SnClF (Pnma): theory against experiment

### Volume
| source | value | notes |
|---|---|---|
| rev-vdW-DF2 | 22.39 Å³/atom | calculated |
| HSE06+D3 | 21.98 Å³/atom | calculated |
| r²SCAN | 23.36 Å³/atom | calculated |
| optB86b-vdW | 22.09 Å³/atom | calculated |
| r2SCAN+rVV10 | 22.05 Å³/atom | calculated |
| measured | 22.59 Å³/atom | diffraction |